1. GaS in P-6m2, sheet, 1 layer: HSE06@PBE calculated band gap 3.28 eV; vs experiment: GaS (2H hexagonal, P63/mmc): band gap 2.7 eV (few layers, 5 layers, spectroscopic imaging ellipsometry)